Compound & Symmetry & Method & Result & observed \\
\hline
VTe$_2$I$_2$ & C2/m & HSE06 & calculated min. direct gap 1.35 eV & - \\
CaPbAl$_4$O$_8$ & Imm2 & HSE06 & calculated min. direct gap 5.25 eV & - \\
K$_2$HfSe$_3$ & Cmc2$_1$ & HSE06 & calculated min. direct gap 2.43 eV; calculated band gap with SOC 2.41 eV & - \\
Ga$_2$GeO$_5$ & Pnnm & HSE06 & calculated min. direct gap 4.51 eV & - \\
Zr$_3$SiO$_8$ & I-42m & HSE06 & calculated min. direct gap 5.89 eV & - \\
Cu$_2$SiSe$_2$S & Cmc2$_1$ & HSE06 & calculated min. direct gap 2.14 eV & - \\
K$_4$Nb$_2$O$_7$ & C2/m & HSE06 & calculated min. direct gap 5.53 eV; calculated band gap with SOC 5.52 eV & - \\
magnesium thioaluminate & R-3m & HSE06+D3 & calculated min. direct gap 3.36 eV; density ρ 2.48 g/cm³; signed distance to the hull of all other phases (positive above) 60 meV/atom & MgAl2S4 (Pnma): optical gap 4.33 eV (at 13 K, by optical absorption, on a single crystal) \\
In2(CN2)3 & R-3c & HSE06 & calculated min. direct gap 3.37 eV & - \\
Cu$_3$InO$_6$ & Cmmm & r²SCAN & calculated min. direct gap 0.52 eV & - \\
Li3SbS4 & Pmn21 & HSE06 & calculated min. direct gap 3.48 eV; calculated band gap with SOC 3.40 eV; density ρ 2.56 g/cm³; signed distance to the hull of all other phases (positive above) -34 meV/atom & - \\
BaAu$_2$GeSe$_4$ & C222$_1$ & HSE06 & calculated min. direct gap 1.30 eV; calculated band gap with SOC 1.25 eV & - \\
calcium tellurite & Pmmn & HSE06+D3 & calculated min. direct gap 4.12 eV; calculated band gap with SOC 4.11 eV; density ρ 4.89 g/cm³; signed distance to the hull of all other phases (positive above) 74 meV/atom & - \\
PtSiSb & Pbca & HSE06 & calculated min. direct gap 0.58 eV; calculated band gap with SOC 0.40 eV & - \\
SnB$_2$O$_3$F$_2$ & P31m & HSE06 & calculated min. direct gap 6.01 eV; calculated band gap with SOC 5.75 eV & band gap 5.1 eV (powder, UV-vis reflectance) \\
Ag7TaS6 & Pc & HSE06 & calculated min. direct gap 1.69 eV; calculated band gap with SOC 1.68 eV & - \\
strontium cobalt tungstate & P2$_1$/c & r2SCAN+U & calculated min. direct gap 2.64 eV & - \\
calcium tungstate & P2/c & HSE06 & calculated min. direct gap 5.13 eV & - \\
CuCdAlTe$_3$ & C222$_1$ & HSE06 & calculated min. direct gap 1.89 eV; calculated band gap with SOC 1.65 eV; density ρ 5.39 g/cm³; signed distance to the hull of all other phases (positive above) 14 meV/atom & - \\
Li4HfS4 & I-42m & HSE06 & calculated min. direct gap 4.59 eV; calculated band gap with SOC 4.15 eV & - \\
La$_3$BiO$_7$ & Cmcm & HSE06 & calculated min. direct gap 3.20 eV; calculated band gap with SOC 2.96 eV; density ρ 7.04 g/cm³; signed distance to the hull of all other phases (positive above) -43 meV/atom & - \\
TlHgAsS3 & Cmce & HSE06 & calculated min. direct gap 2.47 eV & - \\
olivine-type Ca$_2$SiSe$_4$ & - & r2SCANh & calculated min. direct gap 3.50 eV; calculated band gap with SOC 3.48 eV; density ρ 3.55 g/cm³; signed distance to the hull of all other phases (positive above) -1 meV/atom & - \\
Mg$_3$BeSe$_4$ & I-42m & HSE06+D3 & calculated min. direct gap 3.91 eV; calculated band gap with SOC 3.77 eV; density ρ 3.63 g/cm³; signed distance to the hull of all other phases (positive above) 101 meV/atom & - \\
2H-lanthanum dibromide & P6$_3$/mmc & HSE06 & calculated min. direct gap 1.66 eV & - \\
KScHBP$_2$O$_9$ & P-1 & HSE06 & calculated min. direct gap 7.13 eV & - \\
Mg$_2$CdO$_3$ & P-3m1 & HSE06 & calculated min. direct gap 3.83 eV; calculated band gap with SOC 3.67 eV; density ρ 5.49 g/cm³; signed distance to the hull of all other phases (positive above) 55 meV/atom & - \\
RhTaO4 & I41md & HSE06 & calculated min. direct gap 2.76 eV; calculated band gap with SOC 2.72 eV & - \\
Ag2BeGeS4 & I-4 & HSE06 & calculated min. direct gap 2.66 eV; calculated band gap with SOC 2.65 eV & - \\
Sc$_3$VO$_6$ & R-3 & HSE06 & calculated min. direct gap 2.90 eV & - \\
bulk Janus 2H-molybdenum sulfide selenide & - & HSE06 & calculated min. direct gap 2.00 eV; calculated band gap with SOC 1.30 eV & MoSeS (Janus 1H monolayer, P3m1): optical gap 1.75 eV (monolayer, 77 K, photoluminescence) \\
SrGeTeO$_6$ & P312 & HSE06 & calculated min. direct gap 5.32 eV & - \\